Simulation summary

| formula | symmetry | system | method | V/N [A^3/atom] | measured |
|---|---|---|---|---|---|
| BeZnSeTe | Pmm2 | +3.6% uniaxial strain along [001] | r2SCAN | 23.0 | - |
| B2 NiMn | Pm3̄m, cubic | +4.5% uniaxial strain along [111] | PBEsol | 12.1 | unstrained NiMn (Pm-3m): volume = 13.23 Å³/atom (diffraction) |
| VBiO₅ | C2/c, monoclinic | +0.75% biaxial strain in the (001) plane | r2SCAN | 15.9 | - |
| CdPbO₃ | R3̄, rhombohedral | - | r2SCAN | 14.0 | - |
| Ga₅N₄As | Imm2, orthorhombic | - | PBEsol | 13.1 | - |
| TaGe2 | Fddd | - | PBEsol | 15.9 | TaGe2 (P6222): volume = 15.79 Å³/atom (diffraction) |
| TaAs | I41md | +0.5% uniaxial strain along [001] | r2SCAN | 17.4 | - |
| YRu | Pm3̄m, cubic | - | rev-vdW-DF2 | 19.3 | - |
| In₂Al₂NSb₃ | Pmm2, orthorhombic | - | HSE06 | 25.7 | - |
| Sc2IrCu | Fm-3m | - | PBEsol | 16.3 | - |
| H₃BOF₄ | P1̄, triclinic | at 6 GPa | rVV10 | 7.6 | H3BOF4 (P-1) at ambient pressure: volume = 9.84 Å³/atom (diffraction) |
| ordered Mg₀.₅Hg₀.₅S | R3m, rhombohedral | - | PET-OMAD-S (machine-learned potential) | 23.9 | - |